Computed values

At the MACE-MPA-0 (machine-learned potential) level, Bi2Te2Se [Immm] (remark: without LO-TO splitting) shows a highest-frequency Γ mode without LO–TO splitting of 125 cm⁻¹. In the lab, Bi2Te2Se (ordered tetradymite, quintuple layers Te-Bi-Se-Bi-Te, R-3m) shows a highest zone-centre phonon of 154.6 cm⁻¹ (single crystal, 10 K, Raman scattering).

According to GGA-PBEsol, tetragonal Ga2Te5 [I4/m] (remark: without LO-TO splitting) has a highest-frequency Γ mode without LO–TO splitting of 227 cm⁻¹.

According to HSE, CrB-type TaB (+1.5% shear strain between [100] and [010]) (remark: without LO-TO splitting) has a highest-frequency Γ mode without LO–TO splitting of 603 cm⁻¹.

According to r²SCAN, Nb3Ni [Pm-3n] (remark: without LO-TO splitting) has a highest-frequency Γ mode without LO–TO splitting of 293 cm⁻¹.

According to HSE, L12 Fe3Ge (-1% uniaxial strain along [111]) (remark: without LO-TO splitting) has a highest-frequency Γ mode without LO–TO splitting of 299 cm⁻¹.

At the HSE level, Pb3Ge5 [Amm2] (remark: without LO-TO splitting) shows a highest-frequency Γ mode without LO–TO splitting of 237 cm⁻¹.

According to HSE, orthorhombic Sc3Sb2Se [Immm] (-3.6% uniaxial strain along [100]) (remark: without LO-TO splitting) has a highest-frequency Γ mode without LO–TO splitting of 254 cm⁻¹.

According to Stillinger-Weber (force field), tetragonal Zn5Se4Te [I-4m2] (+1% biaxial strain in the (100) plane) (remark: without LO-TO splitting) has a highest-frequency Γ mode without LO–TO splitting of 327 cm⁻¹.

According to r²SCAN, B1 MgTe (remark: without LO-TO splitting) has a highest-frequency Γ mode without LO–TO splitting of 145 cm⁻¹. As measured, MgTe (phase not stated) has a zone-centre TO phonon of 235 cm⁻¹ (300 K, Raman spectroscopy).

According to HSE, cubic Ca2PdAu [Fm-3m] (-1% biaxial strain in the (110) plane) (remark: without LO-TO splitting) has a highest-frequency Γ mode without LO–TO splitting of 215 cm⁻¹.

According to PET-OMat-S (machine-learned potential), tetragonal CoNi2Cd3 [P4/mmm] (remark: without LO-TO splitting) has a highest-frequency Γ mode without LO–TO splitting of 200 cm⁻¹.

At the GGA-PBEsol level, orthorhombic CdHg4Se3Te2 [Imm2] (remark: without LO-TO splitting) shows a highest-frequency Γ mode without LO–TO splitting of 169 cm⁻¹.

At the GGA-PBEsol level, trigonal FrRbAg2Te2 [P-3m1] (+3.38% shear strain between [11-20] and [1-100]) (remark: without LO-TO splitting) shows a highest-frequency Γ mode without LO–TO splitting of 141 cm⁻¹.

At the HSE level, cubic ScLaCuGa [F-43m] (remark: without LO-TO splitting) shows a highest-frequency Γ mode without LO–TO splitting of 168 cm⁻¹.

According to vdW-DF3-opt2, cubic Cs2MgGeCl6 [Fm-3m] (remark: without LO-TO splitting) has a highest-frequency Γ mode without LO–TO splitting of 272 cm⁻¹.

At the HSE level, orthorhombic Sc3Bi2Se [Immm] (remark: without LO-TO splitting) shows a highest-frequency Γ mode without LO–TO splitting of 226 cm⁻¹.

According to GGA-PBEsol, rhombohedral K2PbSe2O8 [R-3m] (-2.4% biaxial strain in the (11-20) plane) (remark: without LO-TO splitting) has a highest-frequency Γ mode without LO–TO splitting of 884 cm⁻¹.

At the PET-MAD-S 1.6 (machine-learned potential) level, In3GaAlP5 [R3m] (on the lattice of In3GaAlAs5) (remark: without LO-TO splitting) shows a highest-frequency Γ mode without LO–TO splitting of 403 cm⁻¹.

At the r²SCAN level, Cr3W5 [Im-3m] (remark: without LO-TO splitting) shows a highest-frequency Γ mode without LO–TO splitting of 305 cm⁻¹.

At the rVV10 level, trigonal HfPtS4 [P-3m1] (-2% biaxial strain in the (0001) plane) (remark: without LO-TO splitting) shows a highest-frequency Γ mode without LO–TO splitting of 332 cm⁻¹.

According to PET-OMat-S (machine-learned potential), CuAl2-type Zr2Ni (remark: without LO-TO splitting) has a highest-frequency Γ mode without LO–TO splitting of 206 cm⁻¹.

At the HSE level, tetragonal Pd2PtSn [P4/mmm] (-3% biaxial strain in the (001) plane) (remark: without LO-TO splitting) shows a highest-frequency Γ mode without LO–TO splitting of 223 cm⁻¹.

At the r²SCAN level, orthorhombic Ti6Mn3TlCd2 [Cmmm] (remark: without LO-TO splitting) shows a highest-frequency Γ mode without LO–TO splitting of 310 cm⁻¹.

According to r²SCAN, n = 2 Ruddlesden–Popper Sr3Ti2O7 (remark: without LO-TO splitting) has a highest-frequency Γ mode without LO–TO splitting of 689 cm⁻¹.

According to HSE, tetragonal Fr2MoOI5 [I4mm] (remark: not the ground state; without LO-TO splitting) has a highest-frequency Γ mode without LO–TO splitting of 1027 cm⁻¹.

At the GGA-PBEsol level, bixbyite In2O3 [Ia-3] (+3% biaxial strain in the (111) plane) (remark: without LO-TO splitting) shows a highest-frequency Γ mode without LO–TO splitting of 595 cm⁻¹. When In2O3 (Ia-3) is measured, the highest zone-centre phonon is 636 cm⁻¹ (at 10 K, by Raman spectroscopy, on a single crystal).

According to SevenNet-0 (machine-learned potential), Mg2SiSe4 [Fd-3m] (remark: without LO-TO splitting) has a highest-frequency Γ mode without LO–TO splitting of 361 cm⁻¹.

According to PET-OMat-S (machine-learned potential), tetragonal AgAuAl2Se4 [I-4] (remark: without LO-TO splitting) has a highest-frequency Γ mode without LO–TO splitting of 337 cm⁻¹.

According to r²SCAN, orthorhombic Cd5S3Te2 [Imm2] (remark: without LO-TO splitting) has a highest-frequency Γ mode without LO–TO splitting of 286 cm⁻¹.

At the r2SCAN+D3(BJ) level, trigonal Nb4ZrS9Te [P3m1] (remark: without LO-TO splitting) shows a highest-frequency Γ mode without LO–TO splitting of 394 cm⁻¹.

According to SG4, hexagonal LaPt3Al2 [P6/mmm] (+6.75% shear strain between [0001] and [11-20]) (remark: without LO-TO splitting) has a highest-frequency Γ mode without LO–TO splitting of 399 cm⁻¹.

At the PET-OMAD-S (machine-learned potential) level, tetragonal CaZnSi [P4/nmm] (remark: without LO-TO splitting) shows a highest-frequency Γ mode without LO–TO splitting of 279 cm⁻¹.